First-principles data

[CHGNet 0.3.0 (machine-learned potential)] GdNbO4 (P2/c): lowest q = 0 optical phonon frequency ν_opt (minus sign if imaginary) = 87.70 1/cm
[DFT (r2SCAN)] InCu intermetallic (P6_3/mmc), under 10 GPa: density of states N(E) averaged over approximately EF ± 0.2 eV = 0.405 states/eV per atom, mean carrier speed at the Fermi energy = 10.89 10⁵ m/s
[r2SCAN+rVV10] Rh7Al (Fm-3m): enthalpy of formation = -0.3 eV/atom
[MGGAC] Sr2ZnO2Br2 (C2/m), (100) biaxial strain, ε = +1%: calculated bandgap = 4.7 eV
[r2SCAN+D3(BJ)] ordered Sn0.5Ge0.5Se2 (C2/m): shortest Se–neighbor distance in the first coordination shell = 2.564 angstrom, longest Se–neighbour distance in the first coordination sphere = 2.694 angstrom
[DSH] spinel Sc2MgSe4 (Fd-3m): calculated bandgap = 2.6 eV [experiment: band gap 2.3 eV (powder, optical absorption)]
[optPBE-vdW] SiO2 (Pnma): calculated bandgap = 5.6 eV [experiment: SiO2 (amorphous): band gap 8.9 eV (approximate)]
[PET-OMAD-S (machine-learned potential)] TaZnGe2 (tantalum zinc germanide) (P4/mmm): lowest q = 0 optical phonon frequency ν_opt (minus sign if imaginary) = -73.26 1/cm